{"formula": "Al2Au", "sg": "I4/mcm, #140", "case": "at 9 GPa", "xc": "EAM (force field)", "cell volume per atom [Å³/atom]": 17, "experiment": "Al2Au (Fm-3m) at ambient pressure: volume 18.00 Å³/atom (diffraction)"}
{"formula": "HfTaNb5N7", "sg": "Cm, #8", "xc": "MACE-MPA-0 (machine-learned potential)", "cell volume per atom [Å³/atom]": 11}
{"formula": "HfRhGe", "sg": "P-62m", "case": "-1% biaxial strain in the (0001) plane", "xc": "r2SCAN meta-GGA", "lattice strain perpendicular to the (0001) planes [%]": 1.173}
{"formula": "Cu2NiSn", "sg": "Amm2, #38", "xc": "GGA-PBEsol", "formation energy from the elements [eV/atom]": -0.1, "experiment": "Cu2NiSn (alloy, Fm-3m): formation enthalpy -56.39 kJ/mol (298 K, tin solution drop calorimetry)"}
{"formula": "Li6SiMoO8", "sg": "Pm, #6", "case": "ε_biax = +3% in the (001) plane, all other strains zero", "xc": "GGA-PBE", "remark": "doubtful", "electron band mass [m0]": 6.22}
{"formula": "Na5LiS6", "sg": "Amm2, #38", "xc": "r2SCAN meta-GGA", "remark": "without LO-TO splitting", "highest optical phonon frequency at Γ [1/cm]": 473}
{"formula": "CaCu5-type YCu5", "xc": "WC", "DOS within ~0.2 eV of EF [states/eV per atom]": 0.553}
{"formula": "TiSi2N4", "sg": "R3m, #160", "xc": "GFN1-xTB (tight binding)", "cell volume per atom [Å³/atom]": 9}